## PtBi2 in I4/mmm, +2% biaxial strain in the (001) plane, other dimensions held
DFT-LDA results
density of states within about 0.2 eV of the Fermi level: 0.468 states/eV per atom

## ordered Sn₀.₅Ge₀.₅ in P6₃mc, #186
GFN1-xTB (tight binding) results
bulk modulus: 65 GPa

## BaTaIr₆Si₄ in P6/mmm, #191
r2SCAN meta-GGA results
calculated band gap: 0.00 eV

## ScSr2VO6 in P4/mmm
TPSS results
density of states within about 0.2 eV of the Fermi level: 0.115 states/eV per atom

## vacancy-ordered double perovskite Cs2SnBr6 in Fm-3m
GGA-PBE results
bulk modulus: 10 GPa
measured: bulk modulus 11 GPa (powder, synchrotron X-ray diffraction to 20 GPa)

## AlBNP in P-6m2, #187
PBE+D3(BJ) results
lowest optical phonon at the zone centre (negative if imaginary): 52.37 cm⁻¹

## TaNbO₅ in Pmn2₁, #31, -1.5% [001] uniaxial strain
r2SCAN meta-GGA results
energy relative to the unstrained cell: 2.362 meV/atom
uniaxial stress, positive in tension: -3.470 GPa

## CdO in P6₃mc, #186
MACE-MPA-0 (machine-learned potential) results
volume: 17.1 Å³ per atom
measured: CdO (Fm-3m): volume 12.94 Å³/atom (diffraction)

## Y3AlO6 in Cm
GGA-PBEsol results
formation energy: -3.40 eV per atom

## TiNbO4 in P-421m
HSE03 results
largest spin moment on one atom: 0.546 μB

## BaSrZr2O6 in Amm2, +1% biaxial strain in the (001) plane, other dimensions held
GGA-PBEsol results
mean distance to the nearest neighbour: 2.222 Å
shortest distance from Zr to its first shell of neighbours: 2.070 Å
longest distance from Zr to its first shell of neighbours: 2.127 Å

## LaY₃Si₆N₈O₆ in Cm, #8
GGA-PBEsol results
formation energy: -2.23 eV per atom

## CoAl in P213, +4.5% biaxial strain in the (111) plane, other dimensions held
GGA-PBEsol results
mean distance to the nearest neighbour: 2.425 Å
shortest distance from Al to its first shell of neighbours: 2.393 Å
longest distance from Al to its first shell of neighbours: 2.953 Å

## Li₂IrZn in F-43m, #216
PET-OMAD-S (machine-learned potential) results
volume: 12.9 Å³ per atom

## CaPbPBr in Pmm2, #25
GGA-PBEsol results
remark: without LO-TO splitting
highest zone-center phonon: 293 cm⁻¹

## NiSi3P4 in I-42m
MACE-MPA-0 (machine-learned potential) results
remark: without LO-TO splitting
highest zone-center phonon: 393 cm⁻¹

## CaSnO₂ in R3m, #160
MACE-MPA-0 (machine-learned potential) results
lowest optical phonon at the zone centre (negative if imaginary): 135.1 cm⁻¹

## Co₃Sn₂ in R-3m, #166
r2SCAN meta-GGA results
density of states within about 0.2 eV of the Fermi level: 0.652 states/eV per atom
spin polarisation near the Fermi level: -44.42 %
largest spin moment on one atom: 1.427 μB

## ordered GaTe₀.₃₇₅Se₀.₃₇₅S₀.₂₅ in Cm, #8
HSE06@PBE results
calculated band gap: 1.28 eV

## rutile SnO₂ in P4₂/mnm, #136
GGA-PBEsol results
shear modulus (Hill average): 89.48 GPa
Young's modulus (Hill average): 232.6 GPa
elastic constant C11: 233.2 GPa
elastic constant C12: 164.2 GPa
elastic constant C13: 144.7 GPa
elastic constant C33: 409.7 GPa
measured: shear modulus 98 GPa (polycrystal, 293 K), Young's modulus 263 GPa (298 K), C11 261.7 GPa (cassiterite (rutile structure), 298 K), C12 177.2 GPa (single crystal), C13 155.5 GPa (cassiterite (rutile structure), 298 K), C33 449.6 GPa (single crystal)

## ordered Sc₀.₅In₀.₅N in P4/mmm, #123, +1.5% [001] uniaxial strain
GGA-PBE results
hole mass (harmonic mean over directions): 0.528 m_e
energy relative to the unstrained cell: 1.601 meV/atom
uniaxial stress, positive in tension: 2.873 GPa

## perovskite-type LaRh₃B, +0.75% [001] uniaxial strain
GGA-PBEsol results
volume: 15.1 Å³ per atom
measured: unstrained LaRh3B (Pm-3m): volume 15.27 Å³/atom (diffraction)

## Mn₅O₈ in C2/m, #12, -1.2% [010] uniaxial strain
GGA-PBEsol results
remark: doubtful: this method may have relaxed the cell to another structure than the given one
volume: 9.9 Å³ per atom
measured: unstrained Mn5O8 (C2/m): volume 10.42 Å³/atom (diffraction)

## epsilon-Fe, (10-10)-plane biaxial strain: +0.75%
SevenNet-0 (machine-learned potential) results
lowest optical phonon at the zone centre (negative if imaginary): 129.9 cm⁻¹

## rock-salt VC
RPBE results
density of states within about 0.2 eV of the Fermi level: 0.580 states/eV per atom
mean Fermi velocity: 4.573 10⁵ m/s

## Sc₅InN₆ in P2/m, #10
GGA-PBEsol results
volume: 11.4 Å³ per atom

## PbZrO₃ in P4mm, #99
RPBE results
calculated smallest direct gap: 2.767 eV

## NaAlAsI in Fmmm, +0.5% biaxial strain in the (010) plane
GGA-PBE results
energy relative to the unstrained cell: 0.130 meV/atom
mean in-plane stress, positive in tension: 0.258 GPa

## Cs₄HFBr₂ in Cmmm, #65
GGA-PBE results
electron effective mass: 0.76 electron masses

## scheelite-type AgReO₄, (100)-plane biaxial strain: +2.4%
HSE06@PBE results
calculated band gap: 3.83 eV

## Cd2Mg2S3Te in Pmmm, at 2 GPa
r2SCAN meta-GGA results
volume: 20.8 Å³ per atom

## Ti₂Hf₃Nb₂C₇ in Imm2, #44, P = 10 GPa
GGA-PBEsol results
longest distance from Ti to its first shell of neighbours: 2.217 Å
change in volume: -3.334 %